Simulation summary

1. trigonal CaSWO6 (No. 143): r2SCAN volume 13.5 Å³ per atom
2. cubic Cu3AsS4 (No. 215), biaxially strained by +1% in the (111) plane: PBEsol volume 18.1 Å³ per atom; vs lab value: unstrained Cu3AsS4 (Pmn21): volume 18.27 Å³/atom (diffraction)